Computed values

tetragonal Sn3Si7 (space group I-4m2, no. 119), -1.5% isotropic strain within the (001) plane
functional: r²SCAN+rVV10
mean density of states in a window of roughly ±0.2 eV centred on E_F: 0.122 states/eV per atom
elastic strain energy: 4.757 meV/atom
mean in-plane stress (negative in compression): -2.077 GPa

tetragonal Ta3Ru (space group P4/mmm, no. 123)
functional: DFT-PBEsol
c13: 177.0 GPa
c33: 352.4 GPa
c44: 113.6 GPa
Poisson's ratio (Voigt–Reuss–Hill average): 0.325
polycrystalline longitudinal sound velocity: 4.809 km s⁻¹
aggregate shear-wave velocity V_S: 2.449 km s⁻¹

orthorhombic In2Ga3Sb5 (space group Imm2, no. 44)
functional: DFT-PBEsol
θ_D from elastic constants: 226.0 K

orthorhombic RbK2F3 (space group Immm, no. 71)
functional: r²SCAN-L
remark: doubtful: it includes the strain energy of another functional's geometry
formation energy per atom: -2.72 eV/atom

orthorhombic Pb2Si5C (space group Cmm2, no. 35)
functional: DFT-r2SCAN
formation energy per atom: 0.52 eV/atom

CsRbAuF6 (space group Cm), +1% biaxial strain in the (010) plane
functional: DFT-PBEsol
frequency of the lowest Γ-point optical mode (negative values denote imaginary frequencies): 50.76 cm-1

YZn2Al2 (space group I4/mmm)
functional: MS-PBEl
mean density of states in a window of roughly ±0.2 eV centred on E_F: 0.261 states/eV per atom

monoclinic Ba3Zn2P4 (space group C2/m, no. 12)
functional: PBEsol+D3(BJ)
remark: doubtful: it includes the strain energy of another functional's geometry
formation energy per atom: -0.87 eV/atom

rhombohedral In3S2 (space group R-3m, no. 166), cell parameters taken from Sc3S2
functional: rev-vdW-DF2
calculated energy gap: 0.00 eV

tetragonal AgCuIn2Te4 (space group I-4, no. 82)
functional: PBE0
frequency of the lowest Γ-point optical mode (negative values denote imaginary frequencies): 41.63 cm-1

cubic MgTiNi2 (space group Fm-3m, no. 225)
functional: DFT-PBEsol
compression modulus: 141 GPa

rhombohedral Sr3TaVO8 (space group R3m, no. 160)
functional: DFT-r2SCAN
calculated smallest direct gap: 4.233 eV

triclinic LaYO4 (space group P1, no. 1), +3% isotropic strain within the (010) plane
functional: r²SCAN+rVV10
calculated smallest direct gap: 3.195 eV

Ta3Nb3CN2 (space group P3m1)
functional: DFT-PBEsol
volume: 13.4 A^3/atom

HgWO4 (space group I41/a)
functional: vdW-DF-cx
volume: 12.9 A^3/atom
measured: HgWO4 (C2/c): volume 13.47 Å³/atom (295 K, diffraction)

trigonal SnSi3CGe3 (space group P3m1, no. 156)
functional: DFT-PBEsol
volume: 19.8 A^3/atom